Simulation summary

* cuprite (Cu2O), +2.4% isotropic strain within the (001) plane: HSE03 calculated bandgap 1.69 eV [experimental value: unstrained Cu2O (Pn-3m): band gap = 2.2 eV (0 K)]
* Bi3Te2Se in P3m1: GFN1-xTB (tight binding) (remark: without LO-TO splitting) highest optical phonon frequency at Γ 204 cm^-1
* trigonal Cs2 F6 Zr1 in #164: DFT-LDA (remark: doubtful) harmonic mean of the directional hole effective masses 2.362 m0
* Al1 As1, (001) in-plane biaxial strain of +1%, no out-of-plane cell relaxation: DFT (PBEsol) calculated minimum direct band gap 1.543 eV [experimental value: unstrained Al1 As1 (F-43m): smallest direct gap = 3.1 eV]
* cubic Mn2 Mo1 Pt1 in #216: AM05 electronic DOS in a window of about ±0.2 eV centered on the Fermi energy 1.141 states/eV per atom, average v_F 2.412 10⁵ m/s, electron spin polarization in an energy window around E_F -9.95 %, highest spin moment of any atom 3.119 μ_B
* monoclinic Mo3 S8 W1 in #8, +1.5% [001] uniaxial strain: vdW-DF-C09 calculated minimum direct band gap 1.361 eV
* monoclinic Au2 Co1 Cu1 in #12: EAM (force field) K_0 154 GPa
* monoclinic Al1 Nb1 O4 in #13: DFT (PBEsol) Debye temperature from elastic constants 657.1 K
* Si in Ia-3: modified Tersoff (force field) volume 18.1 Å3/atom [experimental value: volume = 18.26 Å³/atom (diffraction)]
* cubic As2 Zn3 in #224: PET-OMat-S (machine-learned potential) volume 21.2 Å3/atom [experimental value: volume = 19.61 Å³/atom (diffraction)]
* cubic Cd4 Se3 Te1 in #215, lattice parameters set to Hg4TeSe3 values: PET-OMAD-S (machine-learned potential) longitudinal acoustic velocity (polycrystalline average) 3.388 km/s, aggregate shear-wave velocity V_S 1.646 km/s, Debye temperature from elastic constants 176.7 K
* monoclinic C2 Ge2 Si3 Sn1 in #6: PET-OMAD-S (machine-learned potential) lowest ω_opt(Γ) (< 0 if imaginary) 39.11 cm^-1
* tetragonal Ge1 Sb2 Se2 Te2 in #119: DFT (PBEsol) formation energy -0.06 eV per atom
* zinc-blende GaBi: DFT (PBEsol) (remark: without LO-TO splitting) highest optical phonon frequency at Γ 180 cm^-1
* trigonal Bi3 Ge1 S7 Sb1 in #156, -3% isotropic strain within the (0001) plane: DFT-LDA (remark: doubtful: the gap is so narrow that the bands may be inverted) harmonic mean of the directional hole effective masses 0.117 m0
* rhombohedral I2 K1 Li1 O8 in #166: DFT (PBE) (remark: doubtful) harmonic mean of the directional hole effective masses 2.927 m0
* hexagonal Ge1 Si1 in #194: r2SCAN meta-GGA longitudinal acoustic velocity (polycrystalline average) 5.201 km/s, aggregate shear-wave velocity V_S 2.682 km/s, Debye temperature from elastic constants 342.0 K
* La2Cu9Mn3P7 in Pm: DFT (PBE) magnetic moment 0.21 μB/atom
* trigonal Al1 In2 N3 in #164: DFT (PBE) isotropic shear modulus μ (Hill approximation) 105.0 GPa, modulus of elasticity (Hill average) 264.7 GPa, stiffness matrix element C11 334.3 GPa, stiffness matrix element C12 129.7 GPa, stiffness matrix element C13 83.47 GPa
* 2H-WS2 in P63/mmc: GFN1-xTB (tight binding) (remark: doubtful: it relaxed to a cell whose proportions differ from the given one's by over 8%) isotropic shear modulus μ (Hill approximation) 36.84 GPa, modulus of elasticity (Hill average) 92.55 GPa, stiffness matrix element C11 204.7 GPa, stiffness matrix element C12 39.96 GPa, stiffness matrix element C13 15.16 GPa [experimental value: WS2 (P63/mmc): Young's modulus = 302.4 GPa (monolayer)]
* orthorhombic As5 Ga3 In2 in #44: TASK calculated minimum direct band gap 1.006 eV [experimental value: Ga0.6In0.4As (alloy, F-43m): band gap = 0.9 eV (polycrystal, direct, n-type, extrapolated to 0 K, optical absorption)]
* monoclinic Ge1 P4 Si2 in #11: DFT (PBE) formation energy 0.13 eV per atom
* orthorhombic Ge4 Nb1 Ti1 in #22: DFT (PBEsol) volume 15.7 Å3/atom
* Cd1 Te1, -1% [111] uniaxial strain: MACE-MPA-0+D3(BJ) (machine-learned potential) volume 35.0 Å3/atom [experimental value: unstrained Cd1 Te1 (F-43m): volume = 34.01 Å³/atom (diffraction)]